According to DFT-HSE06, α-GaPO4 [P3121] has a theoretical minimum direct energy gap of 6.80 eV and a theoretical band-gap energy (incl. SOC) of 6.68 eV. Measurements on it find a band gap of 7.1 eV.